(H3O)PbFe5(HSO4)6(SO4)6 in P1 was studied in r²SCAN+U+rVV10 (remark: the magnetic order is undecided), where its largest local moment equals 4.05 Bohr magnetons, its μ_0M_s equals 0.06 T and its magnetic energy difference ΔE = E_other − EFM (lowest-energy other order) equals -4 meV per magnetic atom.
Ca12SiC23 in Pm, #6 was studied in r²SCANh, where its magnetic moment equals 0.00 μB per atom.
NaCaBiWO6 in R3, #146 was studied in r²SCAN, where its density ρ equals 6.67 g cm⁻³, its decomposition energy ΔEd (compound minus competing phases) equals 70 meV/atom and its cohesive energy equals 5.31 eV/atom.
Within r²SCAN, the (11-20) face of Co3Al4 in R-3m, #166 is found to have a surface formation energy of 1.98 J/m².
Within r²SCAN, the (001) face of Au2Al3Pb in P4/nmm, #129 is found to have a surface formation energy of 0.56 J/m².
Experiment gives SiO2 (phase not stated) a mean surface energy of 0.287 J/m² (surface free energy in vacuo). LTA-type zeolite SiO2 was studied in r²SCAN (remark: with most of the surface rearranged), where its elongation of the Wulff shape equals 1, its flatness of the equilibrium crystal shape equals 1, its surface area fraction of the dominant form on the equilibrium crystal shape equals 90 %, its weighted surface energy γ̄ (Wulff shape) equals 0.69 J/m², its E_f of a 5 nm nanoparticle equals -2.857 eV/atom and its degree of sphericity of the equilibrium crystal habit equals 0.86.
CuCrO4 in Cmcm, #63 was studied in r²SCAN+U, where its largest local moment equals 0.72 Bohr magnetons, its μ_0M_s equals 0.00 T and its magnetic energy difference ΔE = E_other − EFM (lowest-energy other order) equals -3 meV per magnetic atom.
Within HSEsol, Ba4SnO6 in R-3c, #167 is found to have a cell volume per atom of 17.4 Å3/atom.
TiFeIrAl in F-43m, #216 was studied in HSE06, where its calculated band-gap energy equals 1.62 eV.
Within HSE06, BeB2O4 in P1, #1 is found to have a calculated direct gap Eg^dir of 9.79 eV.
In the lab, La2CoO4 (Cmce) shows a volume of 13.50 Å³/atom (diffraction). La2CoO4 in I4/mmm, #139 was studied in r²SCAN, where its cell volume per atom equals 14.5 Å3/atom.
The (112) face of Pt6ZnAl in P4/mmm, #123 was studied in r²SCAN, where its adsorption energy of intact H2O (r²SCAN) equals -0.57 eV.
Within HSE06, LiCaCuZrF8 in I-4, #82 is found to have a calculated direct gap Eg^dir of 3.94 eV and a density ρ of 3.97 g cm⁻³.
Within r²SCAN, CoPt2 in P6_3mc, #186 is found to have a density ρ of 17.52 g cm⁻³, a decomposition energy ΔEd (compound minus competing phases) of 49 meV/atom, a cohesive energy of 5.47 eV/atom and a DOS at EF of 0.82 per eV per atom.
BeSc2Se4 in Fd-3m, #227 was studied in r²SCAN, where its cell volume per atom equals 21.9 Å3/atom.
Within r²SCAN+rVV10, LiCd2Zn2AlS6 in P1, #1 is found to have a density ρ of 3.81 g cm⁻³, a decomposition energy ΔEd (compound minus competing phases) of 10 meV/atom and a cohesive energy of 3.55 eV/atom.
Within r²SCAN+D4, B2TeO6 in P-1, #2 is found to have a formation enthalpy of -1.83 eV/atom.
Within r²SCAN+U+rVV10, TiV2O7 in C2/c, #15 is found to have a cell volume per atom of 10.2 Å3/atom.
Within r²SCAN, NbIr8 in I4/mmm, #139 is found to have a density ρ of 20.73 g cm⁻³, a decomposition energy ΔEd (compound minus competing phases) of 53 meV/atom, a cohesive energy of 7.30 eV/atom and a DOS at EF of 0.76 per eV per atom.
CrWO6 in P2_1/c, #14 was studied in HSE06, where its calculated band-gap energy equals 3.70 eV.
Ru3B2 in P-62m, #189 was studied in r²SCAN, where its shear modulus μ equals 171 GPa and its elastic modulus (E) equals 434 GPa.
Within HSE06, SrN2 in I4/mmm is found to have a calculated direct gap Eg^dir of 1.70 eV.
The (100) face of CuSiO3 in P2/m, #10 was studied in r²SCAN+U, where its VBM depth below vacuum equals 6.72 eV.
Within r²SCAN+rVV10, the (102) face of RbKPbSnBr2Cl4 in P2_1/m, #11 is found to have a surface formation energy of 0.31 J/m².
Within r²SCAN, Na2Ca(O2)2 in I-42d is found to have an EST (electron) of 1.85 eV and a self-trapped electron level depth of 3.29 eV.
Within r²SCAN+U, La4Mo3O12 in P-1, #2 is found to have a largest local moment of 1.06 Bohr magnetons, a μ_0M_s of 0.00 T and a magnetic energy difference ΔE = E_other − EFM (lowest-energy other order) of -28 meV per magnetic atom.
The (10-11) surface of MoB4 in R-3m was studied in LDA, where its surface formation energy equals 2.78 J/m².
Within r²SCAN+rVV10, ordered CdTe0.25S1.75 in R3, #146 is found to have a formation enthalpy of -0.45 eV/atom.
A neutral O vacancy in PbSm2ZrO7 in Imma was studied in r²SCAN (remark: 4f moments left out), where its ΔM_tot per vacancy equals 0.00 Bohr magnetons.
Ag4ScSn3Te8 in R-3m, #166 was studied in r²SCAN, where its density ρ equals 6.99 g cm⁻³, its decomposition energy ΔEd (compound minus competing phases) equals 19 meV/atom, its cohesive energy equals 3.08 eV/atom and its DOS at EF equals 0.18 per eV per atom.
Within r²SCAN, Au4HgSb12 in Im-3, #204 is found to have a magnetic moment of 0.00 μB per atom.
Within r²SCAN, CsPdCu5P2 in P4/mmm is found to have a bulk modulus K of 52 GPa.